r2SCAN+U gives Fe3 Lu4 O12 (P1) (remark: the magnetic order is undecided) a largest atom-resolved magnetic moment of 4.02 Bohr magnetons, a net magnetization of 0.11 T and an energy change from FM to the most stable non-FM ordering of -6 meV per magnetic atom.
r2SCAN predicts that Fe3 Li8 N6 (P-4m2) has a largest atom-resolved magnetic moment of 3.19 Bohr magnetons, a net magnetization of 0.00 T, an abs((N_↑ − N_↓)/(N_↑ + N_↓)) at EF of 0.0 % and an energy change from FM to the most stable non-FM ordering of -530 meV per magnetic atom.
r2SCAN+U predicts that BaMnF6 (R-3m) (remark: the magnetic order is undecided) has a largest atom-resolved magnetic moment of 2.50 Bohr magnetons, a net magnetization of 0.32 T and an energy change from FM to the most stable non-FM ordering of 0.0 meV per magnetic atom.
r2SCAN+rVV10 gives Fe1 Nb1 O4 (I41md) a largest atom-resolved magnetic moment of 3.86 Bohr magnetons, a net magnetization of 0.00 T and an energy change from FM to the most stable non-FM ordering of -129 meV per magnetic atom.
r2SCAN+rVV10 predicts that Cl3 Cr1 Cs1 (C2/c) has a largest atom-resolved magnetic moment of 3.37 Bohr magnetons, a net magnetization of 0.00 T and an energy change from FM to the most stable non-FM ordering of -57 meV per magnetic atom. Experimentally, Cl3 Cr1 Cs1 (phase not stated) has an ordered moment of 3.2 μB (for Cr, neutron diffraction).
r2SCAN+U predicts that Cu2 Mn1 O4 (Imma) has a largest atom-resolved magnetic moment of 2.85 Bohr magnetons, a net magnetization of 0.17 T, an abs((N_↑ − N_↓)/(N_↑ + N_↓)) at EF of 100 % and an energy change from FM to the most stable non-FM ordering of -98 meV per magnetic atom.
r2SCAN gives Cu1 O12 Sr4 W2 Zn1 (P4/m) a largest atom-resolved magnetic moment of 0.71 Bohr magnetons, a net magnetization of 0.00 T and an energy change from FM to the most stable non-FM ordering of -2 meV per magnetic atom.
r2SCAN+U predicts that Fe1 O1 (Pnma) has a largest atom-resolved magnetic moment of 3.30 Bohr magnetons, a net magnetization of 0.00 T and an energy change from FM to the most stable non-FM ordering of -71 meV per magnetic atom. In the lab, Fe1 O1 (Fm-3m) shows an ordered moment of 4.03 μB (for Fe, for the composition Fe₀.₉₉O, at 8 K, by neutron diffraction, on a powder).
r2SCAN gives Cu3 Mo1 O6 (P1) a largest atom-resolved magnetic moment of 0.60 Bohr magnetons, a net magnetization of 0.00 T and an energy change from FM to the most stable non-FM ordering of -25 meV per magnetic atom.
r2SCAN+U predicts that Cr1 Fe1 O4 (I41md) (remark: the magnetic order is undecided) has a largest atom-resolved magnetic moment of 3.63 Bohr magnetons, a net magnetization of 1.21 T, an abs((N_↑ − N_↓)/(N_↑ + N_↓)) at EF of 100 % and an energy change from FM to the most stable non-FM ordering of 2.1 meV per magnetic atom.
r2SCAN+rVV10 predicts that Cr1 F8 Ru1 (P-1) has a largest atom-resolved magnetic moment of 1.65 Bohr magnetons, a net magnetization of 0.00 T and an energy change from FM to the most stable non-FM ordering of -16 meV per magnetic atom.
r2SCAN+rVV10 gives Eu2 F2 H1 I1 (P-3m1) a largest atom-resolved magnetic moment of 6.74 Bohr magnetons, a net magnetization of 1.40 T and an energy change from FM to the most stable non-FM ordering of 1 meV per magnetic atom.
r2SCAN+U+rVV10 predicts that Mn2O(SeO3)2 (C2) (remark: the magnetic order is undecided) has a largest atom-resolved magnetic moment of 3.25 Bohr magnetons, a net magnetization of 0.57 T and an energy change from FM to the most stable non-FM ordering of 0.0 meV per magnetic atom.
r2SCAN predicts that Ca2CrSbO6 (P21/c) has a largest atom-resolved magnetic moment of 2.42 Bohr magnetons, a net magnetization of 0.31 T and an energy change from FM to the most stable non-FM ordering of 2 meV per magnetic atom. In experiments on it, the ordered moment is 2.564 μB (for Cr, 2 K, neutron powder diffraction) and the saturation moment per atom is 0.236 μB (powder, 5 K, magnetometry).
r2SCAN+U predicts that Fe2 Mo3 O12 (Pbcn) has a largest atom-resolved magnetic moment of 4.03 Bohr magnetons, a net magnetization of 0.00 T and an energy change from FM to the most stable non-FM ordering of -7 meV per magnetic atom. Measurements on Fe2 Mo3 O12 (monoclinic, P21/c) find an ordered moment of 4.34 μB (for Fe, 2 K, average over the Fe sites, powder neutron diffraction).
r2SCAN gives beta-CsCoO2 a largest atom-resolved magnetic moment of 2.59 Bohr magnetons, a net magnetization of 0.00 T and an energy change from FM to the most stable non-FM ordering of -174 meV per magnetic atom. In experiments on it, the ordered moment is 2.628 μB (for Co, 300 K, neutron powder diffraction).